* 4H-SiC, doped with 10^18.65 cm⁻³ Al, grown at 1700 °C with anion share 1: HSE06 defect energies in mass action log10 of the holes per cm³ 17.53, log10 of the compensating charge per cm³ 13.42, supersaturation -0.731 eV
* rock-salt ThGe(100) surface: r2SCAN surface energy 0.94 J/m2
* NaTbCl$_4$ (P-1, No. 2): r²SCAN+rVV10 (remark: 4f moments left out) net magnetic moment 0.00 μB/atom
* Rb$_2$Pt$_3$CdTl$_4$ (P6/mmm, No. 191): r2SCAN volume 37.3 Å³/atom
* Li3Bi5I12 (R3), interstitial H: the study of a defect (r²SCAN, against HSE06's band edges) defect's formation energy in mid-gap, under the growth that favours it 1.81 eV
* orthorhombic CaHfO3 (Pnma): r2SCAN hole self-trapping energy 0.66 eV, depth of the self-trapped hole's level 1.89 eV
* MgGa$_2$Te$_4$ (R-3m, No. 166): r²SCAN+rVV10 computed band gap 0.24 eV
* tetragonal NdNi2Sn2 (No. 129): r2SCAN density 8.40 g/cm³, energy above competing phases -26 meV/atom, states at Fermi level 0.59 per eV per atom
* PdS6Br2 (P21/c): vdW-DF-cx density 2.92 g/cm³
* cesium tin iodide (Cmcm, No. 63): r²SCAN+rVV10 formation energy -1.06 eV/atom
* YNi(211) surface (Pm-3m, No. 221), no spin: PBE surface energy 1.19 J/m2
* uranium arsenide (R-3m, No. 166): r2SCAN volume 25.7 Å³/atom; vs experimental value: UAs (Fm-3m): volume = 23.96 Å³/atom (diffraction)
* SnS, doped with 10^19.7 cm⁻³ Na, grown at 300 °C with anion share 1: r²SCAN (remark: an upper limit) log10 of the compensating charge per cm³ 12
* PbThF$_8$ (P-1, No. 2): r²SCAN+rVV10 volume 13.7 Å³/atom
* Cs4Mo3O10(OH)2 (P1): r2SCAN formation energy -2.07 eV/atom
* La$_2$PTe(10-17) surface (R-3m, No. 166): PBE surface energy 0.69 J/m2